Calculated properties

According to r²SCAN+SOC, cubic Laves phase Co$_2$Ti has a mean density of states in a window of roughly ±0.4 eV centred on E$_F$ of 1.325 states/eV per atom.
According to r²SCAN+D3(BJ), Pt2SSe3 in P21/m has a mean density of states in a window of roughly ±0.4 eV centred on E$_F$ of 0.152 states/eV per atom.
At the MS-PBEl level, Cd$_2$PbSn$_2$S$_5$ in C2/m, monoclinic (remark: doubtful: it includes the strain energy of another functional's geometry) shows a ΔE$_f$ of -0.37 eV/atom.
At the HISS level, ZnNa$_2$SiSe$_4$ (100) in I$\bar{4}$, tetragonal (d$_{slab}$ = 16.6 Å) shows a calculated electronic band gap of 3.64 eV.
According to MACE-MPA-0+D3(BJ) (machine-learned potential), Ca$_2$OCl$_2$ in P$\bar{3}$m1, trigonal has an atomic volume of 20.7 Å³/atom.
At the r²SCAN level, a substitutional arsenic impurity at the antimony site in Cu$_3$Y$_3$Sb$_4$ in I$\bar{4}$3d, cubic (on 1 of 16 sublattice sites) shows a ΔE$_{sub}$ of -0.17 eV.
According to PBEsol, a substitutional copper impurity at the arsenic site (8-fold site) in niobium diarsenide in C2/m, monoclinic (on 1 of 24 sublattice sites) has a ΔE$_{sub}$ of 2.57 eV.
At the HISS level, a substitutional lead impurity at the antimony site (site 1 of 3) in Zn$_3$AgBa$_2$Sb$_4$ in C222, orthorhombic (on 1 of 12 sublattice sites) shows a mean density of states in a window of roughly ±0.4 eV centred on E$_F$ of 0.199 states/eV per atom.
According to PET-OMat-S (machine-learned potential), MnFe5PtCo in Amm2 has an atomic volume of 12.4 Å³/atom.
According to r²SCAN, BiGaZn in F$\bar{4}$3m, cubic (remark: without LO-TO splitting) has an ω$_{max}$(Γ) of 119 cm-1.
At the HSE06 level, Sb substituting for Bi (3-fold site) in Bi2AsS2 in C2/m (5% Sb) shows a length of lattice vector a of 10.95 Å, a lattice parameter b of 4.053 Å, a c of 12.85 Å, a mean dopant-site bond length (CN = 3) of 2.615 Å and a relative change in mean atomic volume of -0.242 %.
At the HSE06 level, Pd$_2$Y$_3$ (100) in P4/mbm, tetragonal (d$_{slab}$ = 3.8 Å) (remark: doubtful: it includes the strain energy of another functional's geometry) shows a specific surface energy of 1.23 J/m2.
At the PBEsol level, a substitutional antimony impurity at the niobium site in Cr3Si-type Nb$_3$Si (on 1 of 24 sublattice sites) shows a ΔE$_{sub}$ of 0.49 eV.
According to HSE06, a neutral Zr vacancy (site 2 of 4) in HfZr5N3 in Cmmm (36-atom cell) has a mean density of states in a window of roughly ±0.4 eV centred on E$_F$ of 0.426 states/eV per atom.
According to r²SCAN, Cu3Au-type Pt$_3$Mg (111) (d$_{slab}$ = 4.5 Å) (remark: doubtful) has a mean density of states in a window of roughly ±0.2 eV centred on E$_F$ of 0.855 states/eV per atom.
At the optB88-vdW level, a neutral sulfur-site vacancy (next to 2 Al, 1 Cd and 1 Cu) in AlCdCuS$_3$ in Cm, monoclinic (36 atoms per supercell, pure elements as reference) (remark: doubtful: it includes the strain energy of another functional's geometry) shows a ΔE$_f$ of 3.51 eV.
According to PBEsol, Fe$_4$YbGe$_2$ in P4$_2$/mnm, tetragonal has a spin polarization ratio near the Fermi energy of -23.01 % and a largest local magnetic moment (spin contribution) of 1.111 μB.
In the lab, Pd3Ta (I4/mmm) shows a volume of 15.01 Å³/atom (diffraction). At the PET-OMat-S (machine-learned potential) level, Pd$_3$Ta in Pmmn, orthorhombic shows an atomic volume of 15.5 Å³/atom.
At the LDA level, ordered Sc$_{0.75}$Ga$_{0.25}$N in Cmmm, orthorhombic shows a calculated largest energy gap near the Fermi level of 0.330 eV and a calculated energy gap between occupied and unoccupied states of 0.330 eV.
At the PBEsol level, a substitutional gallium impurity at the boron site in AlB$_3$N$_4$ in P$\bar{4}$3m, cubic (on 1 of 12 sublattice sites) shows a calculated largest energy gap near the Fermi level of 3.348 eV and a calculated energy gap between occupied and unoccupied states of 3.348 eV.
At the r²SCAN level, a substitutional sodium impurity at the barium site (site 1 of 2) in TlBa$_2$KI$_6$ in R3, rhombohedral (on 1 of 8 sublattice sites) shows a total magnetization of the cell of 1 μB and a largest local magnetic moment (spin contribution) of 0.228 μB.
At the r²SCAN level, GaAlP2 in C2 shows a length of lattice vector a of 7.728 Å, a lattice parameter b of 21.87 Å and a c of 5.461 Å.
According to MACE-MPA-0 (machine-learned potential), CoNaF$_3$ (110) in Cmcm, orthorhombic (d$_{slab}$ = 8.5 Å) has a specific surface energy of 0.60 J/m2.
At the r²SCAN+SOC level, the (100) surface of Sc4AsTe3 in I4/mmm (14.2 Å film) shows a mean density of states in a window of roughly ±0.2 eV centred on E$_F$ of 0.630 states/eV per atom.